crystal & symmetry & case & theory & remark & result & measured \\
\hline
CdCl2 & R-3m & +2% uniaxial strain along [11-20], other dimensions held & LDA & - & strain-induced change in total energy 1.169 meV per atom; applied uniaxial stress (σ > 0 for tension) 1.243 GPa & - \\
Hf2V & P-3m1 & -1% biaxial strain in the (0001) plane & SevenNet-0 (machine-learned potential) & doubtful: it relaxed to a cell whose proportions differ from the given one's by over 8% & strain-induced change in total energy 2.450 meV per atom; average in-plane stress (σxx + σyy)/2 (tensile > 0) -2.055 GPa & - \\
Ta2NbMoCo8 & #156 & - & PBE & doubtful & net spin moment 0.40 Bohr magnetons per atom & - \\
ordered GeS0.5Se0.5 & #31 & shear strain of +3.6% between the [100] and [001] directions & GW (G₀W₀@PBE) & - & calculated minimum direct energy gap 1.577 eV & unstrained GeS0.5Se0.5 (alloy, Pnma): smallest direct gap = 1.38 eV (polarised absorption and photoreflectance) \\
WSnS4 & #164 & same cell size and shape as WReS4 & LDA & - & calculated band-gap energy 0.00 eV & - \\
ordered Al0.5Ga0.5Sb & #115 & - & PET-OMAD-S (machine-learned potential) & without LO-TO splitting & highest phonon wavenumber at q = 0 (without LO–TO splitting) 322 cm⁻¹ & - \\
τ-manganese aluminum & #123 & - & PBE & - & unscreened plasma frequency along c 6.555 eV; direction-averaged resistivity scaling figure of merit (ρ0λ) 9.492 10⁻¹⁶ Ω m²; ρ0λ within the basal plane 10.68 10⁻¹⁶ Ω m²; out-of-plane (c-axis) ρλ product 7.763 10⁻¹⁶ Ω m² & - \\
FeOF (iron oxyfluoride) & #31 & -2.4% (001) biaxial strain & r2SCAN & - & calculated minimum direct energy gap 1.724 eV & - \\
HfGe & #225 & - & PBE & - & density of states N(E) averaged over approximately EF ± 0.2 eV 0.269 states/eV per atom; mean Fermi speed 4.889 10⁵ m/s & - \\
B2 nickel monoaluminide & #221 & uniaxially strained by +1.2% along [001] & PBEsol & - & cell volume per atom 11.8 Å³ per atom & unstrained NiAl (Pm-3m): volume = 11.96 Å³/atom (diffraction) \\
ErNi4Au & #216 & - & PBEsol & - & cell volume per atom 13.4 Å³ per atom & - \\
Pb2HfTiO6 & Fm-3m & +1.2% uniaxial strain along [110] & PBEsol & - & strain-induced change in total energy 0.508 meV per atom; applied uniaxial stress (σ > 0 for tension) 1.521 GPa & - \\
cubic lanthanum cobaltite & #221 & - & PET-OMat-S (machine-learned potential) & - & cell volume per atom 11.3 Å³ per atom & volume = 11.15 Å³/atom (diffraction) \\
ordered W0.5Mo0.5Ru3 & #187 & - & PET-OMat-S (machine-learned potential) & - & K0 257 GPa & - \\
SnHgSe2 & #115 & - & PET-OMAD-S (machine-learned potential) & - & cell volume per atom 32.9 Å³ per atom & - \\
CdMn2Te3 & #156 & uniaxially strained by -1% along [0001] & PBEsol & - & net spin moment 0.00 Bohr magnetons per atom & - \\
L10 FePd & P4/mmm & - & PBE & - & density of states N(E) averaged over approximately EF ± 0.2 eV 0.697 states/eV per atom; mean Fermi speed 4.655 10⁵ m/s; spin polarization around the Fermi energy -61.09 %; highest spin magnetic moment among all atomic sites 3.044 μB & ordered moment = 3.01 μB (for Fe, extrapolated from room temperature to 0 K, by neutron diffraction) \\
ordered Mg0.5Zn0.5HfO3 & #146 & - & PBE & doubtful & direction-averaged hole mass mh (harmonic mean) 2.243 m0 & - \\
Sn3Si7C2 & P3m1 & at 8 GPa & PBEsol & - & cell volume per atom 19.1 Å³ per atom & - \\
Pb3Ge13 & #156 & external pressure of 2 GPa & SCAN & - & density of states N(E) averaged over approximately EF ± 0.4 eV 0.159 states/eV per atom & - \\
ordered W0.5Mo0.5SSe & #187 & -3% (0001) biaxial strain & GFN1-xTB (tight binding) & doubtful: it relaxed to a cell whose proportions differ from the given one's by over 8% & strain-induced change in total energy 21.11 meV per atom; average in-plane stress (σxx + σyy)/2 (tensile > 0) -6.549 GPa & - \\
Dy3Fe6Ga2 & #229 & - & PBE & - & formation energy per atom -0.20 eV per atom & - \\
Si5C3Ge2 & #44 & - & LDA & - & longest C bond length in the first coordination shell 1.991 Å & - \\
corundum-type indium oxide & - & - & vdW-DF-C09 & - & calculated band-gap energy 0.79 eV & optical gap = 3.7 eV (corundum (α)) \\